Crystal & Symmetry & System & Functional & Remark & Calculated VBM–CBM gap [eV] & measured \\
\hline
beta-SiC(110) surface & - & H-passivated thin film, t = 10.9 Å & RPBE+D3 & - & 1.84 & bulk SiC (3C, F-43m): band gap 2.36 eV (approximate) \\
trigonal CdZn$_2$O$_3$ & P31m & - & HSE06@PBE & - & 1.79 & - \\
monoclinic Zn$_2$SnGeO$_6$ & C2/m & - & HSE06@PBE & - & 3.31 & - \\
Co3Ag3Cu3In2Pd & P3m1 & - & MS2 & - & 0.00 & - \\
delta-GaSe & - & ultrathin sheet, 3 ML & HSE06@PBE & - & 1.94 & GaSe (P63mc): band gap 2.3 eV (film, 3 layers, 77 K, scanning tunnelling spectroscopy) \\
tetragonal MgHg$_2$(110) surface & I4/mmm & 8.3 Å thick layer & DFT-PBE & - & 0.00 & bulk MgHg2 (tI6 (MoSi2), I4/mmm): band gap 0 eV (a metal, no gap) \\
wurtzite AlN(10$\bar{1}$0) surface & - & 5.4 Å thick layer & HSE06+D3(BJ) & - & 3.73 & bulk AlN (hexagonal, P63mc): band gap 6.28 eV (0 K) \\
trigonal Pb$_2$Sb$_3$AsO$_{12}$ & P312 & - & DFT (LDA) & - & 1.86 & - \\
BiSI & Pnma & (010) surface, 4.2 Å film & HSE06@PBE & - & 2.62 & bulk BiSI (Pnma): band gap 1.5 eV (powder, room-temperature diffuse reflectance) \\
monoclinic LiBiBr$_4$ & C2/m & ultrathin sheet, 2 ML & DFT-r2SCAN & - & 2.84 & - \\
alpha-GeSe & Pnma & ultrathin sheet, 2 ML & HSE06@PBE & - & 1.45 & GeSe (Pnma): band gap 1.26 eV (nanostructure, 4 layers, diffuse reflectance) \\
wurtzite AlAs(10$\bar{1}$0) surface & P6$_3$mc & 17.4 Å thick layer & HSE06@PBE & - & 2.21 & bulk AlAs (F-43m): band gap 2.16 eV (approximate) \\
monoclinic ScGa$_2$Al$_3$N$_6$ & C2/m & - & HSEsol & - & 4.06 & - \\
rhombohedral GeSi$_3$ & R3m & - & HSE06@PBE & - & 1.06 & - \\
PdZrWS6 & Cm & sheet, 2 layers & r2SCAN+rVV10 & - & 0.00 & - \\
tetragonal CsErS$_4$ & P4/nbm & - & DFT-r2SCAN & not the ground state; doubtful: the gap is so narrow that the bands may be crossed or inverted & 0.12 & - \\